Task: estimate the HSE06 result for SrTiO3 (P63/mmc).
Answer: calculated minimum direct band gap 3.295 eV
As measured, SrTiO3 (perovskite, Pm-3m) has a smallest direct gap of 3.75 eV (ellipsometry).